FePtPdNi (space group P2/m, #10) by MACE-MPA-0 (machine-learned potential) -> cell volume per atom 13.9 Å³ per atom
Be2Si2BiAs3 (space group C2, #5) by TPSS -> cell volume per atom 21.1 Å³ per atom
Ti2Co3Ag2 (space group R3m, #160) by SevenNet-l3i5 (machine-learned potential) -> cell volume per atom 14.6 Å³ per atom
cubic TiS2 (space group Fd-3m, #227), -2% biaxial strain in the (110) plane by GGA-PBEsol -> cell volume per atom 18.0 Å³ per atom; vs experimental value: unstrained TiS2 (C2/m): volume = 39.12 Å³/atom (diffraction)
GaTaO4 (space group P-42_1m, #113) by r²SCAN -> cell volume per atom 10.8 Å³ per atom
V2Pt3 (space group Immm, #71), -3% biaxial strain in the (100) plane by GGA-PBEsol -> cell volume per atom 13.5 Å³ per atom
Rh8CuNi (space group P4/mmm, #123) by GGA-PBEsol -> cell volume per atom 13.0 Å³ per atom
alpha-Ti3Au by EAM (force field) -> cell volume per atom 18.1 Å³ per atom; vs experimental value: volume = 17.83 Å³/atom (diffraction)